Q: What does PBEsol give for GaPbIO6 [P312]?
A: The hole effective mass (harmonic mean over directions) is 0.638 m_e, the VRH shear modulus G is 44.81 GPa, the polycrystalline Young's modulus (Hill) is 117.3 GPa, the elastic stiffness coefficient c11 is 210.4 GPa and the elastic stiffness coefficient c12 is 103.6 GPa.

Task: estimate the HISS result for tetragonal Pb₂ZnSeTe₂ [I4̄m2, #119].
Answer: calculated direct gap Eg,dir 1.427 eV and hole effective mass (harmonic mean over directions) 0.506 m_e

Q: What does RPA@r2SCAN give for orthorhombic Ba₂SrCaO₈ [Immm, #71] (remark: doubtful: the cell and its end members may not have kept one structure)?
A: The ΔH_mix relative to BaSrO₄ (Cmmm) and BaCaO₄ (Cmmm) is -1.953 meV atom⁻¹.

Task: estimate the r2SCAN result for tetragonal AlB₃N₄ [P4̄m2, #115] (at p = 12 GPa).
Answer: mean atomic volume 7 Å³/atom

Task: estimate the Stillinger-Weber (force field) result for Cd2HgSTe2 [I-4m2] (remark: without LO-TO splitting).
Answer: highest Γ-point phonon frequency 359 cm^-1

Q: What does HSE12s give for BaLaO [P4/nmm]?
A: The frequency of the lowest Γ-point optical mode (negative values denote imaginary frequencies) is 18.74 cm^-1.

Task: estimate the HSE06 result for Ta3Tl [P4/mmm] (at 3 GPa).
Answer: frequency of the lowest Γ-point optical mode (negative values denote imaginary frequencies) 113.3 cm^-1

Task: estimate the LDA result for Ni6TaSb [Cmmm] (on the lattice of Ni6BiSb).
Answer: mean density of states in a window of roughly ±0.2 eV centred on EF 0.594 states/eV per atom

Q: What does PBEsol+D3(BJ) give for rhombohedral AgCN [R3m, #160] (remark: doubtful: it relaxed to a cell whose proportions differ from the given one's by over 8%; without LO-TO splitting)?
A: The highest Γ-point phonon frequency is 2206 cm^-1.
Measurements on it find a highest zone-centre phonon of 2164 cm⁻¹ (powder, infrared spectroscopy).

Q: What does HSE06 give for Ag2Cu3Al2 [C2/m] (-2% uniaxial strain along [001])?
A: The mean atomic volume is 14 Å³/atom.

Task: estimate the PBEsol result for Ce3GaN [Pm-3m].
Answer: magnetic moment per atom 0.4 Bohr magnetons per atom

Task: estimate the PBEsol result for Al2CO [I-42d] (remark: without LO-TO splitting).
Answer: highest Γ-point phonon frequency 804 cm^-1

Task: estimate the r2SCAN result for cubic Ni₄N (biaxially strained by -0.8% in the (001) plane).
Answer: density 8.301 g/cm³, nearest-neighbor distance averaged over all atoms 1.987 Å, shortest center-to-vertex distance in the Ni coordination polyhedron 1.831 Å, distance from nickel to the furthest atom in its first coordination sphere 2.607 Å and perpendicular strain ε⊥ along the (001) normal 0.573 %

Task: estimate the HSE06 result for orthorhombic Mg₂CdZnSe₃S [Amm2, #38].
Answer: formation energy from the elements -1.1 eV atom⁻¹

Task: estimate the r2SCAN result for wurtzite-kesterite Cu₂ZnSiS₄ (+2% uniaxial strain parallel to [100]).
Answer: unit-cell edge length a 6.234 Å, length of lattice vector b 6.337 Å, lattice constant c 9.626 Å, density 3.996 g/cm³, nearest-neighbor distance averaged over all atoms 2.210 Å and shortest center-to-vertex distance in the Zn coordination polyhedron 2.327 Å
Experiment gives Cu2ZnSiS4 (Pc) a = 6.134 Å (synchrotron powder X-ray diffraction, on the paper's own axes). Experiment gives unstrained Cu2ZnSiS4 (orthorhombic, Pmn21) a density of 3.94 g/cm³.

Q: What does GFN1-xTB (tight binding) give for tetragonal PtS [P4₂/m, #84] (biaxially strained by -1.5% in the (001) plane)?
A: The frequency of the lowest Γ-point optical mode (negative values denote imaginary frequencies) is 54.05 cm^-1.